Simulation summary

| Compound | Space group | Case | Method | Remark | Result | experiment |
|---|---|---|---|---|---|---|
| YLaO3 | C2/m | biaxial ε∥ = -1%, (001) plane | DFT (r2SCAN) | - | lattice constant a 13.44 Å; lattice constant b 3.797 Å; lattice constant c 6.581 Å; density 6.179 g/cm³; mean distance to the nearest neighbour 2.295 Å; shortest distance from O to its first shell of neighbours 2.166 Å | - |
| CuCl2 | - | ultrathin sheet | DFT-PBE | doubtful | lattice constant a 3.284 Å; lattice constant b 7.662 Å | - |
| Ni7PdCoFe3 | Pmm2 | biaxial ε∥ = -0.75%, (001) plane | DFT-PBEsol | - | lattice constant a 3.500 Å; lattice constant b 3.540 Å; lattice constant c 10.58 Å; density 9.417 g/cm³; mean distance to the nearest neighbour 2.454 Å; shortest distance from Fe to its first shell of neighbours 2.433 Å | - |
| Ge2SnSiO8 | P1 | biaxial ε∥ = -1.5%, (001) plane | DFT-PBEsol | - | lattice constant a 5.097 Å; lattice constant b 5.139 Å; lattice constant c 8.799 Å; density 3.474 g/cm³; mean distance to the nearest neighbour 1.716 Å; shortest distance from Sn to its first shell of neighbours 1.934 Å | - |
| AlB5P6 | P-62m | - | PBE+D3(BJ) | - | lattice constant a 5.765 Å; lattice constant c 6.814 Å; density 2.259 g/cm³; mean distance to the nearest neighbour 1.895 Å; shortest distance from Al to its first shell of neighbours 2.173 Å; longest distance from Al to its first shell of neighbours 2.173 Å | - |
| Ti3HfN4 | C2/m | biaxial ε∥ = -1.2%, (100) plane | DFT-PBEsol | - | lattice constant a 10.13 Å; lattice constant b 3.003 Å; lattice constant c 10.38 Å; density 8.068 g/cm³; mean distance to the nearest neighbour 2.089 Å; shortest distance from Hf to its first shell of neighbours 2.151 Å | - |
| Mn6Ga2CN | P4/mmm | -2.25% uniaxial strain along [001] | DFT-PBE | - | lattice constant a 3.808 Å; lattice constant c 7.411 Å; density 7.649 g/cm³; mean distance to the nearest neighbour 2.028 Å; shortest distance from Mn to its first shell of neighbours 1.839 Å; longest distance from Mn to its first shell of neighbours 1.904 Å | - |
| Ni9Pt2Fe | Cmmm | - | DFT-PBE | - | lattice constant a 5.131 Å; lattice constant b 15.38 Å; lattice constant c 3.608 Å; density 11.37 g/cm³; mean distance to the nearest neighbour 2.509 Å | - |
| MnSiN2 | Pna2_1 | FM | DFT (r2SCAN) | - | lattice constant a 5.287 Å; lattice constant b 6.516 Å; lattice constant c 5.083 Å; density 4.212 g/cm³; mean distance to the nearest neighbour 1.838 Å | MnSiN2 (Pna21): a = 5.271, b = 6.521, c = 5.071 Å (diffraction, on the paper's own axes); MnSiN2 (β-NaFeO2 type, Pna21): density = 4.22 g/cm³ (directly measured, not X-ray) |
| Ag3Pd | I4/mmm | +1.5% uniaxial deformation along [001] | DFT-PBE | - | lattice constant a 4.095 Å; lattice constant c 8.178 Å; density 10.41 g/cm³; mean distance to the nearest neighbour 2.894 Å; shortest distance from Ag to its first shell of neighbours 2.894 Å; longest distance from Ag to its first shell of neighbours 2.896 Å | - |
| ZnMgGeSb2 | P-6m2 | at p = 1.5 GPa | DFT (r2SCAN) | - | lattice constant a 4.197 Å; lattice constant c 16.72 Å; density 5.284 g/cm³; mean distance to the nearest neighbour 2.633 Å; shortest distance from Zn to its first shell of neighbours 2.452 Å; longest distance from Zn to its first shell of neighbours 2.619 Å | - |
| InGaAl2N4 | P-42m | +1% biaxial strain in the (001) plane | DFT-PBEsol | - | lattice constant a 4.607 Å; lattice constant c 4.492 Å; density 5.130 g/cm³; mean distance to the nearest neighbour 1.950 Å; shortest distance from Al to its first shell of neighbours 1.918 Å; longest distance from Al to its first shell of neighbours 1.918 Å | - |